With GFN1-xTB (tight binding), we obtain for In3GaN4 (Cm) (Cm order with 46% unlike pairs) a volume of 16.1 Å³/atom.
With GGA-PBE, we obtain for RuCoNiSi6 (Imm2) (+0.5% biaxial strain in the (001) plane) a volume of 13.8 Å³/atom.
With rVV10, we obtain for ordered Rb0.5K0.5AlBr4 (Cmmm) a volume of 32.6 Å³/atom.
Measurements on Ge (Fd-3m) find a volume of 22.64 Å³/atom (298 K, diffraction). With MS2, we obtain for diamond-cubic Ge (Fd-3m) a volume of 22.8 Å³/atom.
Calculations on NiCoRu2Si8 (R3m) with GGA-PBEsol yield a volume of 13.7 Å³/atom.
With GGA-PBE, we obtain for MgCu2SiO4 (P-3m1) a volume of 11.0 Å³/atom.
Calculations on ordered InAs0.75P0.25 (P-43m) with PBE+D3 yield a volume of 28.4 Å³/atom.
Calculations on ordered Cd0.5Zn0.5S0.5Se0.5 (P3m1) (ε_biax = -1.2% in the (0001) plane) with Stillinger-Weber (force field) yield a volume of 23.4 Å³/atom.
With GGA-PBE, we obtain for CuScW2O8 (P2) a volume of 11.7 Å³/atom.
Calculations on ScAgBr4 (P2/m) with LDA yield a volume of 26.2 Å³/atom.
Calculations on HfSi4C5 (Cm) with GFN1-xTB (tight binding) yield a volume of 12.2 Å³/atom.
In the lab, unstrained Sn4Ni3 (C2/m) shows a volume of 17.86 Å³/atom (diffraction). With GGA-PBE, we obtain for Sn4Ni3 (C2/m) (-1% uniaxial deformation along [010]) a volume of 18.3 Å³/atom.
Calculations on ordered Sn0.375Ge0.375Si0.25 (P3m1) (6 GPa) with LDA yield a volume of 23.0 Å³/atom.
Calculations on ordered In0.75Ga0.25As0.5Sb0.5 (R3m) (-0.5% uniaxial deformation along [11-20]) with PET-OMat-S (machine-learned potential) yield a volume of 31.4 Å³/atom.
In the lab, Ag2Sr (Imma) shows a volume of 25.57 Å³/atom (diffraction). Calculations on Ag2Sr (Fd-3m) with GGA-PBE yield a volume of 25.0 Å³/atom.
With PET-OMAD-S (machine-learned potential), we obtain for ordered Sn0.5Si0.5O2 (Cmmm) a volume of 9.9 Å³/atom.